formula & space group & case & functional & remark & result & expt. \\
\hline
tetragonal Hf$_{2}$NbTe$_{2}$ & I4/mmm & - & r²SCAN, from the optical spectrum & - & free-carrier plasma energy 3.69 eV & - \\
CsWAsO6 & P3 & - & r2SCAN & - & formation energy -1.9 eV/atom & - \\
tetragonal ThCuPO & P4/nmm & - & PBEsol, quasi-harmonic to first order & - & linear thermal expansivity α averaged from 300 K to 1000 K using the PBEsol functional 10.4 ×10⁻⁶ K⁻¹; average linear thermal expansion coefficient at 300 K (PBEsol) 9.7 ×10⁻⁶ K⁻¹; mode-averaged Grüneisen parameter at 300 K calculated with the PBEsol functional 1.81 & - \\
monoclinic NaAlSiO$_{4}$ & Pc & - & r2SCAN & - & ion-clamped dielectric constant 2.31 & - \\
trigonal Mg$_{3}$CuZn$_{5}$ & P$\bar{3}$m1 & - & r2SCAN & - & mean atomic volume 16 A^3/atom & - \\
tetragonal Li$_{2}$PtH$_{2}$ & I4/mmm & - & vdW-DF-cx & - & formation energy -0.5 eV/atom & - \\
Au4Cd9 & I-43m & no spin & r2SCAN & - & mean atomic volume 20 A^3/atom & - \\
orthorhombic Rb$_{2}$CrO$_{4}$ & Pnma & - & DD-r²SCANH with spin-orbit coupling & - & theoretical band gap 6.6 eV & - \\
orthorhombic CsBi$_{3}$S$_{5}$ & Pnma & - & r²SCAN+rVV10 & - & mean atomic volume 29 A^3/atom & volume = 28.82 Å³/atom (diffraction) \\
tetragonal Sc(CN$_{2}$)F & P4/mbm & - & HSE06 & - & mean atomic volume 14 A^3/atom & - \\
α-HIO$_{3}$ & - & - & r²SCAN+D4 & - & calculated density 4.79 g/cc; energy relative to competing phases 0 meV/atom & density = 4.64 g/cm³ (α) \\
Zr2PbH & I4/mcm & - & PBEsol & - & magnetic moment per atom 0.0 μB/atom & - \\
hexagonal La$_{2}$Si$_{6}$O$_{15}$ & P6$_{3}$/m & - & r2SCAN & - & formation energy -3.2 eV/atom & - \\
ZrNF & R-3m & - & r²SCAN+D4 & - & mean atomic volume 13 A^3/atom & - \\
hexagonal BaTiO$_{3}$ & P6$_{3}$/mmc & - & r2SCAN & - & magnetic moment per atom 0.0 μB/atom & - \\
rhombohedral Th$_{2}$GeAs & R$\bar{3}$m & - & r2SCAN & - & r2SCAN square-wire resistivity ρ (w = 8 nm, T = 300 K) 45.9 μΩ cm & - \\
CaPtP & P-6m2 & - & PBEsol & - & calculated density 7.55 g/cc; electronic density of states at the Fermi level N(E$_{F}$) 0.42 per eV per atom & - \\
monoclinic Zn(ClO$_{4}$)$_{2}$ & P2$_{1}$/c & - & r²SCAN+rVV10 & - & mean atomic volume 13 A^3/atom & - \\
monoclinic Rb$_{2}$TeI$_{2}$Cl$_{4}$ & C2/m & - & r²SCAN+rVV10 & - & formation energy -1.3 eV/atom & - \\
hexagonal Th$_{5}$Sb$_{4}$ & P6$_{3}$/mcm & - & r²SCAN+rVV10 & - & calculated density 10.46 g/cc; energy relative to competing phases -11 meV/atom; atomisation energy per atom 5.75 eV/atom; electronic density of states at the Fermi level N(E$_{F}$) 0.77 per eV per atom & - \\
hexagonal Y$_{2}$O$_{2}$S & P$\bar{3}$m1 & - & r²SCAN, averaged at 300 K & - & average effective mass of holes 1.14 m_e & - \\
orthorhombic RbKCoH$_{5}$ & Imma & - & HSE06 & - & theoretical direct gap E$_{g}$^dir 3.16 eV & - \\
trigonal Li$_{2}$BeSbH & P3m1 & - & HSE06 & - & theoretical band gap 1.2 eV & - \\
tetragonal La$_{5}$Sn$_{3}$ & I4/mcm & - & r2SCAN & the magnetic order is undecided & magnetic moment per atom 0.4 μB/atom & - \\